{"formula": "Mg2NbO2F3", "sg": "No. 62", "xc": "r2SCAN meta-GGA", "E_f [eV atom⁻¹]": -3.28}
{"formula": "yttrium oxytelluride", "sg": "No. 139", "xc": "r2SCAN meta-GGA", "shear elastic modulus [GPa]": 42, "Young's modulus [GPa]": 109}
{"formula": "calcite-type scandium orthoborate", "case": "temperature: 300", "experiment": "thermal conductivity = 23 W/(m K) (along c, 300 K, absolute steady-state longitudinal heat flow)", "xc": "r2SCAN meta-GGA", "lattice thermal conductivity along the most conductive direction at 300 K (BTE, r2SCAN) [W m⁻¹ K⁻¹]": 18.30, "lattice contribution to the thermal conductivity at 300 K (directional average, single isotope per element, r2SCAN + BTE) [W m⁻¹ K⁻¹]": 18.10, "proportion of heat-carrying phonon scattering due to four-phonon interactions in an r2SCAN BTE calculation at 300 K [%]": 4.9, "cutoff MFP giving half of the total lattice thermal conductivity at 300 K by the BTE with the r2SCAN meta-GGA [nm]": 32.7, "κ_L along a at 300 K (BTE, r2SCAN) [W m⁻¹ K⁻¹]": 18.30, "lattice contribution to the thermal conductivity along b at 300 K (Boltzmann transport, r2SCAN meta-GGA) [W m⁻¹ K⁻¹]": 18.30}
{"formula": "Ti3Ta2N4", "sg": "No. 164", "xc": "r2SCAN meta-GGA", "mass density [g/cm^3]": 9.62, "signed distance to the hull of all other phases (positive above) [meV atom⁻¹]": 30, "cohesive energy [eV atom⁻¹]": 7.07, "DOS at E_F [per eV per atom]": 0.38}